Simulation summary

## Cl1 Se1 Tl1 (P2)
r²SCAN+rVV10 results
modulus of rigidity: 8.6 GPa
elastic modulus: 22.3 GPa

## LuYSc2O6 (Pmc21)
r²SCAN results
modulus of rigidity: 88 GPa
elastic modulus: 228 GPa

## B2 Co2 Gd1 Rh1 (Cmmm)
r²SCAN results
modulus of rigidity: 120.8 GPa

## barium nitride hydride (P-3m1)
r²SCAN+rVV10 results
modulus of rigidity: 19.6 GPa
elastic modulus: 49.5 GPa

## Ba1 Hf1 O8 P2 (C2/m)
r²SCAN results
modulus of rigidity: 38 GPa
elastic modulus: 95 GPa

## Ca1 N2 Zr1 (R-3m)
r²SCAN results
modulus of rigidity: 133.5 GPa
elastic modulus: 319 GPa

## As2 Li3 Lu1 (P-3m1)
r²SCAN results
modulus of rigidity: 52 GPa

## scheelite lithium lutetium fluoride
r²SCAN results
modulus of rigidity: 36 GPa
elastic modulus: 95 GPa

## NdTaO4 (C2/c)
r²SCAN results
modulus of rigidity: 68 GPa
elastic modulus: 177 GPa

## samarium vanadate (P21/c)
r²SCAN results
modulus of rigidity: 48 GPa

## Ir1 La1 Si1 (P213)
r²SCAN results
modulus of rigidity: 23 GPa
elastic modulus: 66 GPa

## pyrite-type platinum diarsenide
r²SCAN results
modulus of rigidity: 99.3 GPa
elastic modulus: 245 GPa

## Dy1 Ga3 Pt2 (P6/mmm)
r²SCAN results
modulus of rigidity: 60 GPa
elastic modulus: 158 GPa

## Ba2 I1 N1 (P-3m1)
r²SCAN+rVV10 results
modulus of rigidity: 18.1 GPa
elastic modulus: 47.2 GPa

## Cl1 F6 Ge1 K3 (P63mc)
r²SCAN results
modulus of rigidity: 13 GPa
elastic modulus: 34 GPa

## hafnium oxide (Pbcn)
r²SCAN results
modulus of rigidity: 83 GPa
elastic modulus: 217 GPa
experimental value: HfO2 (P21/c): shear modulus 109.2 GPa (powder, sonic resonance at room temperature); HfO2 (phase not stated): Young's modulus 220 GPa

## sodium tellurite (Cc)
r²SCAN results
modulus of rigidity: 17.2 GPa
elastic modulus: 44.3 GPa

## magnesium hydride (I41/amd)
r²SCAN results
modulus of rigidity: 22 GPa
elastic modulus: 56 GPa

## cadmium metastannate (Pnma)
r²SCAN results
modulus of rigidity: 83 GPa
elastic modulus: 216 GPa

## Os4 P12 Th1 (Im-3)
r²SCAN results
modulus of rigidity: 139 GPa
elastic modulus: 335 GPa

## ordered Sr1.5Ca0.5SiS4 (P1)
r²SCAN results
modulus of rigidity: 18.9 GPa
elastic modulus: 48 GPa

## LiTbW2O8 (P1)
r²SCAN results
modulus of rigidity: 45.8 GPa
elastic modulus: 118 GPa

## defect chalcopyrite mercury thiogallate
r²SCAN+rVV10 results
modulus of rigidity: 23.5 GPa
elastic modulus: 60.3 GPa

## I1 In1 O4 (Cmcm)
r²SCAN+rVV10 results
modulus of rigidity: 49.8 GPa
elastic modulus: 130 GPa

## Al1 Ca1 Si3 (P3m1)
r²SCAN results
modulus of rigidity: 31 GPa
elastic modulus: 79 GPa

## NaOH·H2O (Cc)
r²SCAN results
modulus of rigidity: 9.1 GPa
elastic modulus: 24.3 GPa

## Cu2O (Pn-3m)
r²SCAN results
modulus of rigidity: 7 GPa
elastic modulus: 22 GPa
experimental value: shear modulus 10.35 GPa (Cu2O type, Hill average from single-crystal elastic constants, ultrasonic pulse), Young's modulus 30.12 GPa (cuprite)

## BaZnO2 (P3121)
r²SCAN results
modulus of rigidity: 36 GPa
elastic modulus: 96 GPa

## lithium hexafluorogermanate (P321)
r²SCAN results
modulus of rigidity: 28 GPa
elastic modulus: 71 GPa

## TbTa2SbO8 (C2)
r²SCAN results
modulus of rigidity: 68.7 GPa
elastic modulus: 178 GPa

## Eu1 Hf1 N4 Zr2 (R3m)
r²SCAN results
modulus of rigidity: 146.3 GPa
elastic modulus: 357 GPa

## delafossite AgLuO2
r²SCAN+rVV10 results
modulus of rigidity: 31 GPa
elastic modulus: 87 GPa